Calculated properties

r2SCAN predicts that the (110) surface of Fe3Si (space group Fm-3m) (4.0 Å film) has a work function of 4.59 eV.
PBEsol gives a slab model of the (010) surface of KO₃Cl (about 8 Å thick, with S for the outermost O) an electron affinity of 2.76 eV.
optB88-vdW predicts that substitutional N on the O site (site 2 of 4) in Mg₆ZnO₇ (space group R3̄m) (14.3% N) (remark: doubtful: the moment doesn't fit the electron count, so bands are partly filled on this k-mesh) has a net spin moment of the cell of 0.802 μB and a largest spin moment on one atom of 0.768 μB.
PBE0@PBE gives the (112̄0) facet of In₂AlP₂As (space group P3m1) (8.3 Å film) an electron affinity of 3.39 eV.
PBE predicts that zinc blende SnSi has an elastic Debye temperature of 317.9 K.
PBEsol predicts that Ta₄CN₃ (space group Fmm2) has an energy of formation of -1.11 eV per atom.
r2SCAN predicts that the (001) facet of HZO (space group P4̄2₁m) (19.3 Å film) has a mean distance to the nearest neighbour of 2.031 Å, a distance between the film's outermost nuclei of 17.80 Å and a shortest distance between two atoms of 1.952 Å.
PBE gives In3Al2P3As2 (space group R3m) a hole mass (harmonic mean over directions) of 0.153 m_e.
r2SCAN predicts that Ge₃C (space group P6̄m2) (remark: doubtful: it includes the strain energy of another functional's geometry) has an energy of formation of 0.60 eV per atom.
MACE-MPA-0+D3(BJ) (machine-learned potential) predicts that Ga₄TeSeS₂ (space group Cm) has a volume of 24.2 Å³ per atom.
r2SCAN predicts that In₄GaB₃Al₂Sb₁₀ (space group C2) has a density of 5.502 g/cm³, a mean distance to the nearest neighbour of 2.488 Å, a lattice constant a of 6.069 Å, a lattice constant b of 30.34 Å, a lattice constant c of 6.010 Å and a β of the conventional cell of 90.06 °.
PBE predicts that the (010) facet of TaNbO₅ (space group Cm) (3.9 Å film) has a mean distance to the nearest neighbour of 1.857 Å, a distance between the film's outermost nuclei of 2.235 Å and a shortest distance between two atoms of 1.827 Å.
PBE gives a slab model of the (110) surface of cadmium telluride (about 9 Å thick) an ionization potential of 5.30 eV.
LDA gives the (010) facet of sodium bismuth sulfide (space group Fdd2) (8.8 Å film) (remark: doubtful) a surface energy of 0.46 J/m².
MACE-MPA-0 (machine-learned potential) predicts that InBP₂ (space group R3m) has a bulk modulus of 72 GPa.
LDA predicts that sinoite (disilicon dinitride oxide) has a volume of 11.6 Å³ per atom. When Si2N2O (Cmc21) is measured, the volume is 11.76 Å³/atom (diffraction).
HSE03 predicts that W₂MoSi₆ (space group C222) has a theoretical band gap of 0.21 eV.
PBEsol predicts that the (001) facet of rock salt lead selenide (space group Fm3̄m) (15.2 Å film) has a surface energy of 0.26 J/m².
PBE gives lead sulfite (space group P2₁/m) a mean electronic relative permittivity of 4.334 and a long-wavelength refractive index (mean over directions) of 2.082. When PbSO3 (P21/m) is measured, the refractive index is 2.052 (at 589 nm, immersion liquids).
PBE+D3(BJ) predicts that a 2D sheet of cadmium chloride (space group R3̄m) (3 layers) has an ionization potential of 7.96 eV.
PBE gives the (001) surface of KF (space group Fm-3m) (16.3 Å film) a surface energy of 0.18 J/m².
PBE predicts that GeSi₃ (space group Pmn2₁) has a volume of 21.3 Å³ per atom.
r2SCAN gives a neutral Si-on-Sn antisite defect in SnSi₇ (space group P4̄3m) (64-atom cell) a mean outward shift of the defect site's first shell of neighbours of -0.165 Å and a largest shift of a host atom of 0.165 Å.
HSE06@PBE predicts that a sheet of WMoTe4 (space group Cm) (2 layers) has a theoretical smallest direct gap of 1.527 eV.
LDA (VWN) gives NaLi₇O₄ (space group P4̄3m) (remark: doubtful: it includes the strain energy of another functional's geometry) an energy of mixing from Li2O and Na2O in the Fm-3m structure of 66.31 meV/atom.
PBEsol predicts that BaTaSbO6 (space group P312) has a bulk modulus of 92 GPa.
MACE-MPA-0 (machine-learned potential) predicts that substitutional Al on the Co site in CoPtSi₄ (space group R3̄m) (1 in 4) has a substitution energy of 2.93 eV.
LDA gives Ta₂VC₃ (space group I4/mmm) (remark: doubtful: it includes the strain energy of another functional's geometry) an energy of formation of -0.64 eV per atom.
PBEsol gives YLaGe₂O₇ (space group C2) a mean distance from Ge to its 4 nearest neighbours of 1.765 Å.
LDA gives the (112̄0) facet of Ge₅Si₂C (space group P3m1) (3.8 Å film) an ionization potential of 4.96 eV.
PBE predicts that the (001) surface of LiAlO2 (space group P41212) (7.8 Å film) has an electron affinity of 2.47 eV.
RPBE gives the (001) surface of WRuO4 (space group P-421m) (17.0 Å film) an electron affinity of 5.10 eV.